First-principles data

| Formula | Symmetry | System | Theory | Remark | Result | expt. |
|---|---|---|---|---|---|---|
| PbPtO4 | P2/m | - | HSE06 | doubtful | theoretical direct band gap 1.753 eV | - |
| ZrSnPtS6 | Cm, monoclinic | - | HSE06+D3(BJ) | - | theoretical direct band gap 1.931 eV | - |
| Sr4SbPBr2 | I-4m2, tetragonal | at 2 gigapascals | HSE06 | - | theoretical direct band gap 1.690 eV | - |
| NaPbCl3 | Pm, monoclinic | - | HSE06 | - | theoretical direct band gap 4.688 eV | - |
| Ag2GeS3 | Cc, monoclinic | (010) biaxial strain, ε∥ = +1%, ε⊥ = 0 | PBEsol | - | theoretical direct band gap 0.260 eV | unstrained Ag2GeS3 (Cmc21): smallest direct gap = 2.13 eV (powder, UV-vis diffuse reflectance) |
| Sr3VPO8 | R3m, rhombohedral | at 5 gigapascals | PBE0 | - | theoretical direct band gap 6.582 eV | - |
| KScO2 | P6_3/mmc, hexagonal | - | HISS+SOC | - | theoretical direct band gap 6.940 eV | - |
| ordered Ge0.5Si0.5C | R3m, rhombohedral | at 20 gigapascals | HSE12s | - | theoretical direct band gap 2.864 eV | - |
| ordered K0.5Na0.5TaO3 | Fm-3m, cubic | (001) biaxial strain, ε∥ = -4.5%, ε⊥ = 0 | LDA | - | theoretical direct band gap 2.267 eV | - |
| ordered HfS0.5Se1.5 | C2/m, monoclinic | - | rVV10 | - | theoretical direct band gap 0.541 eV | HfS0.5Se1.5 (alloy, P-3m1): band gap = 1.35 eV (300 K, optical absorption edge) |
| NiO2F2 | P-1 | -1.2% uniaxial strain along [010] | rVV10 | - | theoretical direct band gap 0.770 eV | - |
| InAl2BP4 | R3m, rhombohedral | at 8 gigapascals | sX-LDA | - | theoretical direct band gap 0.444 eV | - |
| ordered SbSeBr0.25Cl0.75 | P3m1, trigonal | - | HSE06+D3(BJ) | - | theoretical direct band gap 1.448 eV | - |
| ordered In0.5Al0.5P0.5As0.5 | Pmm2, orthorhombic | +1.5% strain along [001], no Poisson relaxation | GW (G₀W₀@HSE06) | - | theoretical direct band gap 1.810 eV | - |
| wurtzite CdSe | P63mc | - | HSEsol | - | theoretical direct band gap 1.487 eV | band gap = 1.8 eV (0 K) |
| ordered Hg0.5Zn0.5Se0.25Te0.75 | P-4m2, tetragonal | - | PBE0 | - | theoretical direct band gap 1.225 eV | - |
| ordered AlP0.25As0.5Sb0.25 | P-42m, tetragonal | - | r2SCAN+rVV10 | - | theoretical direct band gap 0.908 eV | - |
| LiF2H | P6_3/mmc, hexagonal | - | QSGW | - | theoretical direct band gap 14.80 eV | - |
| SiP | R-3m, rhombohedral | biaxially strained by -1% in the (0001) plane | HSE06+D3(BJ) | - | theoretical direct band gap 2.818 eV | unstrained SiP (Cmc21): band gap = 1.71 eV |
| CdI2-type HfSe2 | - | - | PBE0 | - | theoretical direct band gap 2.912 eV | smallest direct gap = 2.02 eV (1T, reflectivity) |
| Li3AlGa2O6 | P-31m, trigonal | - | evGW0@PBEsol | - | theoretical direct band gap 7.316 eV | - |
| GaSiO3 | P-31m, trigonal | under +2.25% shear between [0001] and [11-20] | r2SCAN+D4 | - | theoretical direct band gap 4.653 eV | - |
| InCdF3 | Pm-3m, cubic | fixed InZnF3 cell | HSE06 | - | theoretical direct band gap 4.130 eV | - |
| In2GeS | I-42d, tetragonal | - | HSE06 | - | theoretical direct band gap 0.577 eV | - |
| ordered In0.5Ga0.5Te | P3m1, trigonal | biaxially strained by +1.2% in the (0001) plane | HSEsol | - | theoretical direct band gap 0.560 eV | - |
| Ra3BaO4 | Cmmm | - | HISS+SOC | - | theoretical direct band gap 3.325 eV; mh* (harmonic average over directions) 0.739 m₀; G_VRH 35.39 GPa; isotropic Young's modulus in the Voigt–Reuss–Hill (VRH) scheme 91.72 GPa; VRH Poisson's ratio 0.296; longitudinal sound velocity vl (polycrystalline) 3.877 km s⁻¹ | - |
| CaCl2 | P-3m1 | - | DD-RSH-CAM | - | theoretical direct band gap 8.719 eV | CaCl2 (Pnnm): band gap = 10.5 eV (single crystal, XPS and quantum yield) |
| CdHg2In3Sb3O3 | Cm, monoclinic | - | HSE06 | - | theoretical direct band gap 0.792 eV | - |
| TeO2 | C2 | - | HSE06 | - | theoretical direct band gap 3.941 eV | TeO2 (alpha-TeO2 (paratellurite), P41212): smallest direct gap = 3.79 eV (powder, diffuse reflectance spectroscopy) |
| ZnSc2GeN4 | I-4, tetragonal | fixed ZnSc2SnN4 cell | LDA | - | theoretical direct band gap 2.659 eV | - |
| monoclinic HfO2 | P2_1/c, monoclinic | - | HSE06 | - | theoretical direct band gap 5.771 eV | smallest direct gap = 5.61 eV (monoclinic, powder, 300 K, diffuse reflectance) |
| Mg2STe | P3m1 | - | r²SCAN | - | theoretical direct band gap 2.141 eV | - |